| Crystal | Space group | measured | Theory | Computed minimum direct band gap with spin-orbit coupling [eV] |
|---|---|---|---|---|
| Ba5GeSb2 | Pnma | - | r²SCAN+rVV10 | 0.76 |
| Tl3Mg2ZnF9 | P-3m1 | - | r²SCAN | 4.38 |
| GaYTe3 | Ama2, no. 40 | - | r²SCAN+rVV10 | 0.58 |
| MgCs2I3Br | Immm, no. 71 | - | r²SCAN+rVV10 | 3.43 |
| TlHF2 | I4/mcm, no. 140 | - | r²SCAN | 3.78 |
| BiInAl2Se6 | C2/c | - | r²SCAN+rVV10 | 1.52 |
| Rb5OIBr2 | Immm, no. 71 | - | r²SCAN+rVV10 | 1.19 |
| TiSiTe6 | C2/m, no. 12 | - | r²SCAN+rVV10 | 0.41 |
| SnHgAg2I6 | P1, no. 1 | - | r²SCAN+rVV10 | 1.65 |
| Ta2SiTe4 | P2_1/c, no. 14 | - | r²SCAN+rVV10 | 0.36 |
| Ba6PN2I3 | C2/m | - | r²SCAN+rVV10 | 1.39 |
| TlBiSnTe3 | P21/m | - | r²SCAN+rVV10 | 0.19 |
| WCa2O5 | P2_1/c, no. 14 | - | r²SCAN | 3.16 |
| ordered Cs0.5Na0.5BaI3 | R3, no. 146 | - | r²SCAN+rVV10 | 4.20 |
| CsPaB2O6 | Pmn21 | - | r²SCAN | 3.43 |
| ordered Cs0.5Li0.5LaTe2 | Cmcm, no. 63 | - | r²SCAN+rVV10 | 1.48 |
| SnPt3Tl2S6 | P-3m1, no. 164 | - | r²SCAN | 1.25 |
| HfCu2Se3 | P2_1/m, no. 11 | - | r²SCAN+rVV10 | 0.59 |
| Sr2TeO5 | Cmcm, no. 63 | - | r²SCAN | 2.94 |
| GaHI4 | P-1, no. 2 | - | r²SCAN+rVV10 | 2.46 |
| SnZnP2O7 | P-1, no. 2 | - | r²SCAN | 4.22 |
| ε-GaTe | - | GaTe (P63/mmc): smallest direct gap = 1.45 eV (film, optical transmission) | r²SCAN+rVV10 | 1.01 |
| SnY2CaO6 | R-3, no. 148 | - | r²SCAN | 5.01 |
| Zr2ThCa3N6 | C2/m, no. 12 | - | r²SCAN | 1.19 |
| C13H9Cu2IN4 | P2_1/m, no. 11 | - | r²SCAN+rVV10 | 1.39 |
| C13H10I2N2O | C2/c, no. 15 | - | r²SCAN+rVV10 | 3.42 |
| ReCa2NaO6 | P2_1/c, no. 14 | - | r²SCAN | 2.67 |
| HgZnSe2 | P-4m2 | - | r²SCAN+rVV10 | 0.26 |
| ThP2O7 | Pa-3 | - | r²SCAN | 6.07 |
| SnNiLaLi | F-43m, no. 216 | - | r²SCAN | 0.76 |
| BaBiAuSe3 | P21/m | - | r²SCAN+rVV10 | 0.31 |
| PbK3Rb3I8 | R-3m, no. 166 | - | r²SCAN+rVV10 | 3.20 |